First-principles data

Task: estimate the r²SCAN result for Ca6CuIn5 in Cmmm.
Answer: avg. Bader vol. (Ca) 15.5 Å^3, avg. Bader vol. (Cu) 32.7 Å^3 and avg. Bader vol. (In) 40.5 Å^3

Q: What does r²SCAN give for Ag4ZnIn in C2/m?
A: The elastic constant C46 is 13.1 GPa.

Task: estimate the r2SCAN+U result for Cs3Cu2F7 in I4/mmm.
Answer: volume 17.3 Å3/atom

Q: What does r²SCAN give for NdPdZn in P-62m?
A: The electric field gradient Vzz at Zn is 1.55 ×10²¹ V/m², the asymmetry parameter of the electric field gradient at Zn is 0.56, the Zn quadrupolar coupling magnitude is 4.58 MHz and the highest-frequency Zn NQR line is 1.30 MHz.

Q: What does r²SCAN give for InGe2NbO8 in I-4m2?
A: The shortest Ge–O bond length is 1.75 Å, the shortest Nb–O bond length is 2.04 Å and the shortest In–O bond length is 2.13 Å.

Task: estimate the r²SCAN result for BaPd12Si6 in R-3m.
Answer: avg. Bader vol. (Ba) 26.4 Å^3, avg. Bader vol. (Pd) 18.0 Å^3 and avg. Bader vol. (Si) 11.6 Å^3

Task: estimate the r²SCAN result for U2RhC2 in I4/mmm.
Answer: 6d-projected electron count per U site in the occupied bands 2.6, 5f-projected electron count per U site in the occupied bands 2.7, band center ε_5f − EF of occupied U states -1.17 eV, 4d-projected electron count per Rh site in the occupied bands 8.1, band center ε_4d − EF of occupied Rh states -2.94 eV and 2p-projected electron count per C site in the occupied bands 2.9

Task: estimate the r²SCAN result for Ca2Au5Ge2 in P4/mmm.
Answer: unscreened Drude plasma energy 5.61 eV, minimum unscreened ħω_p over polarizations 5.48 eV, lowest plasmon energy ħω_pl 11.99 eV, plasmonic FOM (−Re ε/Im ε) at 633 nm 0.44, absorptance averaged over the solar spectrum in the opaque limit 33 % and T_vis of a 10 nm film 27 %

Task: estimate the r2SCAN+rVV10 result for Na7Al2Sb5 in P2_1/m.
Answer: 3p-projected electron count per Al site in the occupied bands 2.0, 5s-projected electron count per Sb site in the occupied bands 1.6, Sb 5s-band center vs. VBM (occupied states) -8.90 eV, 5p-projected electron count per Sb site in the occupied bands 4.2 and Sb 5p-band center vs. VBM (occupied states) -2.00 eV

Task: estimate the r²SCAN result for Ag4SnSe5 in I4/m.
Answer: B0 63 GPa

Q: What does r2SCAN+rVV10 give for C2H5LiO2 in Pbca?
A: The volume is 7.8 Å3/atom.
Experimentally, C2H5LiO2 (Pbca) has a volume of 8.10 Å³/atom (295 K, diffraction).

Q: What does r²SCAN give for Cu4FeSe4 in I-42m?
A: The electric field gradient Vzz at Fe is 0.12 ×10²¹ V/m², the asymmetry parameter of the electric field gradient at Fe is 0.00, the electric field gradient Vzz at Se is 5.95 ×10²¹ V/m² and the asymmetry parameter of the electric field gradient at Se is 0.00.

Task: estimate the r²SCAN result for YZnF5 in C2/c.
Answer: avg. Bader vol. (Y) 12.2 Å^3, avg. Bader vol. (Zn) 8.7 Å^3 and avg. Bader vol. (F) 15.9 Å^3

Q: What does r2SCAN+rVV10 give for Sr6As2PCl3 in C2/m?
A: The electric field gradient Vzz at As is 4.98 ×10²¹ V/m², the asymmetry parameter of the electric field gradient at As is 0.01, the As quadrupolar coupling magnitude is 37.4 MHz, the highest-frequency As NQR line is 18.7 MHz, the electric field gradient Vzz at P is 1.98 ×10²¹ V/m² and the asymmetry parameter of the electric field gradient at P is 0.01.

Q: What does r²SCAN give for K3ScV2O8 in P-3m1?
A: The B0 is 56 GPa.

Task: estimate the r2SCAN+rVV10 result for La6GeP4 in Cmcm.
Answer: E_form -1.54 eV/atom

Q: What does r²SCAN give for VCuZn in Cmme?
A: The spectral extent of optical hyperbolicity is 0.00 eV and the mean imaginary part of the interband dielectric function from 800 to 2500 nm is 46.

Task: estimate the r2SCAN + spin-orbit coupling result for C15H15BrN4 in P21/m.
Answer: energy separation of the spin-split valence bands 0.00 meV, α (VB spin splitting) 0.00 eV Å, conduction-band spin splitting Δc 0.00 meV and CB spin-splitting coefficient α 0.00 eV Å

Q: What does HSE give for NaPtPaS3 in Cmcm?
A: The theoretical band gap Eg is 1.42 eV.

Q: What does r2SCAN+U give for orthorhombic EuFeO3?
A: The magnetization M is 1.20 Bohr magnetons per atom.
In experiments on EuFeO3 (Pnma), the saturation moment per atom is 0.008 μB (orthoferrite, in a saturating field, weak ferromagnetic moment of canted antiferromagnet).

Q: What does r²SCAN give for VRhIr4 in Cmmm?
A: The elastic constant C11 is 555 GPa, the elastic constant C12 is 244 GPa, the elastic constant C13 is 239 GPa, the elastic constant C22 is 541 GPa, the elastic constant C23 is 219 GPa and the elastic constant C33 is 557 GPa.

Q: What does r2SCAN shifted to the HSE06 gap + spin-orbit coupling give for Ca2BiAt in R-3m?
A: The theoretical offset of the absorption onset above the band gap is 0.35 eV, the photon energy hν at the 10 per micron onset of direct absorption is 1.96 eV, the linear absorption coefficient (direct transitions, 589 nm) is 14 per μm and the ideal PCE at 0.5 μm absorber thickness (direct transitions only) is 20.7 %.

Task: estimate the r2SCAN+rVV10 result for Cs3AuIBr in P2_1/m.
Answer: convex hull distance ΔE_hull 96 meV per atom, atomization energy per atom 2.81 eV/atom, mass density 4.38 g cm⁻³ and SOC-corrected formation energy -1.282 eV/atom

Q: What does r2SCAN+rVV10 give for Tl2PbBr2F2 in I4/mmm?
A: The electron band mass is 0.61 m_e.